First-principles data

Al1 As4 In4 P1 (I$\bar{4}$m2, #119)
functional: PET-OMAD-S (machine-learned potential)
remark: without LO-TO splitting
highest zone-center phonon frequency: 343 cm⁻¹

Ag1 Bi1 O8 W2 (I$\bar{4}$, #82)
functional: r²SCAN
remark: without LO-TO splitting
highest zone-center phonon frequency: 906 cm⁻¹

zincblende GaAs, +3.6% uniaxial strain along [111]
functional: PET-OMat-S+D3(BJ) (machine-learned potential)
remark: without LO-TO splitting
highest zone-center phonon frequency: 259 cm⁻¹
measured: unstrained GaAs (F-43m): highest zone-centre phonon 267.5 cm⁻¹ (zone-centre TO phonon)

At2 K1 Na1 Se6 (R3, #146)
functional: GGA-PBEsol
remark: without LO-TO splitting
highest zone-center phonon frequency: 253 cm⁻¹